{"formula": "tetragonal Ba2NbPbO6", "sg": "P4/mmm, no. 123", "case": "at 2.5 GPa", "xc": "PET-OMAD-S (machine-learned potential)", "volume [Å³ per atom]": 14.9}
{"formula": "orthorhombic PtNiGeSi", "sg": "Pmn21, no. 31", "case": "+0.75% shear strain between [100] and [010]", "xc": "r2SCAN meta-GGA", "remark": "doubtful: it includes the strain energy of another functional's geometry", "total energy per atom referenced to zero strain [meV atom⁻¹]": 0.217}
{"formula": "CoTi", "sg": "Pm-3m", "case": "on the lattice of CoFe", "xc": "LAK", "mean density of states in a window of roughly ±0.2 eV centred on E_F [states/eV per atom]": 0.553, "mean Fermi velocity ⟨v_F⟩ [10⁵ m/s]": 4.558, "DOS spin polarization near E_F [%]": 69.78, "largest on-site spin moment [μ_B]": 1.371}
{"formula": "In2AlP2As", "sg": "P3m1", "xc": "PET-MAD-S 1.6 (machine-learned potential)", "remark": "without LO-TO splitting", "highest Γ-point phonon frequency [cm-1]": 384}
{"formula": "orthorhombic Sr3Fe4Ni2Ge6", "sg": "Immm, no. 71", "xc": "DFT (PBE)", "magnetic moment [μB per atom]": 0.00}
{"formula": "rhombohedral TiYLu2O6", "sg": "R32, no. 155", "xc": "DFT (PBE)", "magnetic moment [μB per atom]": 0.10}
{"formula": "orthorhombic TaNbO5", "sg": "Cmcm, no. 63", "xc": "HSE06 hybrid DFT", "calculated min. direct gap [eV]": 2.635}
{"formula": "orthorhombic GaAlNAs", "sg": "Pmm2, no. 25", "case": "+1.5% uniaxial strain along [100], other dimensions held", "xc": "r2SCAN meta-GGA", "remark": "doubtful", "mean density of states in a window of roughly ±0.2 eV centred on E_F [states/eV per atom]": 0.071}
{"formula": "Pb2HfTiO6", "sg": "I4mm", "xc": "DFT (PBEsol)", "remark": "without LO-TO splitting", "highest Γ-point phonon frequency [cm-1]": 812}
{"formula": "tetragonal K2TaNbO6", "sg": "P4/mmm, no. 123", "case": "+1% biaxial strain in the (110) plane, other dimensions held", "xc": "rSCAN", "calculated E_gap [eV]": 1.89, "lab value": "unstrained KTa0.5Nb0.5O3 (alloy): band gap = 3.6 eV"}
{"formula": "orthorhombic Ge2Si", "sg": "Imm2, no. 44", "case": "at 8 GPa", "xc": "DFT-LDA", "calculated min. direct gap [eV]": 0.921}
{"formula": "trigonal Zn6S5Se", "sg": "P3m1, no. 156", "xc": "DFT (PBEsol)", "volume [Å³ per atom]": 19.8}
{"formula": "cubic V2Ni", "sg": "Fm-3m, no. 225", "xc": "DFT (PBE)", "mean density of states in a window of roughly ±0.2 eV centred on E_F [states/eV per atom]": 1.933, "mean Fermi velocity ⟨v_F⟩ [10⁵ m/s]": 2.313, "elastic modulus C11 [GPa]": 183.7, "elastic modulus C12 [GPa]": 143.5, "elastic modulus C44 [GPa]": -6.48}
{"formula": "In2S2Se", "sg": "P-3m1", "case": "on the lattice of Sc2S2Se", "xc": "r2SCAN+rVV10", "calculated E_gap [eV]": 0.00}
{"formula": "BaTaNO2", "sg": "P4/mmm", "xc": "TPSS", "volume [Å³ per atom]": 13.9}
{"formula": "Cd3BiSbAs2", "sg": "P-6m2", "xc": "DFT-LDA", "calculated E_gap [eV]": 0.00}
{"formula": "cubic HfZn", "sg": "Pm-3m, no. 221", "xc": "DFT (PBEsol)", "volume [Å³ per atom]": 17.2}
{"formula": "tetragonal NbTiO4", "sg": "P4/mmm, no. 123", "case": "+1.6% uniaxial strain along [001]", "xc": "DFT (PBEsol)", "cell parameter a [Å]": 3.435, "lattice parameter c [Å]": 4.948, "D_calc [g/cc]": 5.823, "mean nearest-neighbor separation [Å]": 2.116, "shortest center-to-vertex distance in the Nb coordination polyhedron [Å]": 2.118, "d_max from Nb to its first coordination shell [Å]": 2.118}
{"formula": "MnFe2", "sg": "Fmmm", "xc": "DFT (PBE)", "magnetic moment [μB per atom]": 1.72}
{"formula": "orthorhombic Si2O3", "sg": "Cmcm, no. 63", "xc": "rev-vdW-DF2", "formation enthalpy [eV/atom]": -2.08}
{"formula": "tetragonal In4NPAs2", "sg": "P-42m, no. 111", "xc": "r2SCAN meta-GGA", "remark": "doubtful", "mean density of states in a window of roughly ±0.2 eV centred on E_F [states/eV per atom]": 0.038}
{"formula": "rock-salt NaCl", "sg": "Fm-3m", "xc": "DFT (PBEsol)", "cell parameter a [Å]": 5.604, "D_calc [g/cc]": 2.206, "mean nearest-neighbor separation [Å]": 2.802, "lab value": "a = 5.64 Å (298 K), density = 2.16 g/cm³ (face-centred cubic)"}
{"formula": "rhombohedral Sr3InNiO6", "sg": "R-3c, no. 167", "xc": "PBE+U", "magnetic moment [μB per atom]": 0.09}
{"formula": "Cd2SnGeO6", "sg": "R3", "case": "on the lattice of Zn2SnGeO6", "xc": "DFT (PBE)", "calculated min. direct gap [eV]": 1.310}